At the SevenNet-0 (machine-learned potential) level, AuTaO4 (space group P2/c) shows a volume of 13.7 A^3/atom.
At the r²SCAN+D3(BJ) level, W3MoS2Te6 (space group Pm) (-3.6% uniaxial strain along [100]) shows a volume of 24.0 A^3/atom.
According to DFT-PBEsol, Nb2Se5 (space group I4/mmm) (under 2 GPa) has a volume of 37.1 A^3/atom.
According to DFT-PBE, Mg5Zn3S8 (space group R3m) (under 5 GPa) has a volume of 16.6 A^3/atom.
At the DFT-PBEsol level, NaScZn4N4 (space group P2/m) shows a volume of 11.2 A^3/atom.
At the rVV10 level, hexagonal BN (biaxial ε∥ = -2.4%, (0001) plane) shows a volume of 8.7 A^3/atom. Experiment gives unstrained BN (P63/mmc) a volume of 9.04 Å³/atom (diffraction).
At the DFT-PBEsol level, In6As5Sb (space group P3m1) (biaxial ε∥ = -1.5%, (11-20) plane) shows a volume of 28.8 A^3/atom.
At the DFT (r2SCAN) level, Zr2Si2SO7 (space group Cm) shows a volume of 12.4 A^3/atom.
According to rev-vdW-DF2, MoSeTe (space group P-6m2) (biaxial ε∥ = +1.5%, (0001) plane) has a volume of 23.5 A^3/atom.
At the PET-OMat-S+D3(BJ) (machine-learned potential) level, InGa5P3As3 (space group P3m1) (at 4.5 GPa) shows a volume of 21.2 A^3/atom.
At the DFT-PBEsol level, rock salt TlBr shows a volume of 35.2 A^3/atom. Experiment gives TlBr (Pm-3m) a volume of 31.52 Å³/atom (diffraction).
At the revPBE level, LiY3Pd2Zn2 (space group R-3m) shows a volume of 23.3 A^3/atom.
According to DFT-PBE, PbGa (space group I-4m2) has a volume of 26.4 A^3/atom.
According to MACE-MPA-0 (machine-learned potential), FeCo2Ni (space group Cmmm) (biaxial ε∥ = -0.5%, (001) plane) has a volume of 11.1 A^3/atom.
According to PBE+D3, SnSSe (space group C2) (ordered, space group C2) (remark: doubtful: it relaxed to a cell whose proportions differ from the given one's by over 8%) has a volume of 29.6 A^3/atom.
According to MACE-MPA-0 (machine-learned potential), KNbO3 (space group Amm2) (started as Amm2) has a volume of 13.7 A^3/atom. In the lab, it shows a volume of 12.94 Å³/atom (diffraction).
According to PET-OMat-S (machine-learned potential), FeNi2Pt (space group Pmmm) has a volume of 12.4 A^3/atom.
At the DFT (LDA) level, Sn5Ge3O8 (space group Cm) shows a volume of 15.7 A^3/atom.
At the DFT-PBE level, Ni4SiGe3 (space group Pm) shows a volume of 13.4 A^3/atom.
According to DFT-PBEsol, Hf2Ta3NbC6 (space group Pm) (biaxial ε∥ = -1%, (001) plane) has a volume of 11.2 A^3/atom.
According to SCAN, cubic BaSnO3 (space group Pm-3m) has a volume of 14.1 A^3/atom. As measured, it has a volume of 13.87 Å³/atom (diffraction).
At the PET-OMAD-S (machine-learned potential) level, ZnAl2 (space group I4/mcm) shows a volume of 16.1 A^3/atom.
According to r²SCAN+D3(BJ), Sn5S3Se7 (space group P3m1) (biaxial ε∥ = +3%, (0001) plane) has a volume of 26.0 A^3/atom.
According to DFT-PBEsol, Eu6ZnIn (space group P-6m2) has a volume of 30.0 A^3/atom.
At the DFT (LDA) level, WC-type MoN (space group P-6m2) shows a volume of 9.8 A^3/atom. When MoN (P63mc) is measured, the volume is 10.01 Å³/atom (diffraction).
At the revPBE level, AlBP2 (space group P3m1) shows a volume of 16.4 A^3/atom.
At the WC level, W3MoO12 (space group Pmm2) (biaxial ε∥ = -0.8%, (001) plane) shows a volume of 13.8 A^3/atom.
At the DFT-PBE level, Na2Li2OTe (space group R-3m) shows a volume of 21.1 A^3/atom.
At the PBE+D3 level, Ge2CO2 (space group I-4m2) (biaxial ε∥ = -3%, (001) plane) shows a volume of 12.1 A^3/atom.
At the optB88-vdW level, Si3Ge2 (space group R-3m) shows a volume of 18.3 A^3/atom.
At the PBE+D3(BJ) level, CdSnO2 (space group P4mm) shows a volume of 17.0 A^3/atom.
According to DFT (LDA), CuAu-ordered Ga2PAs has a volume of 20.9 A^3/atom.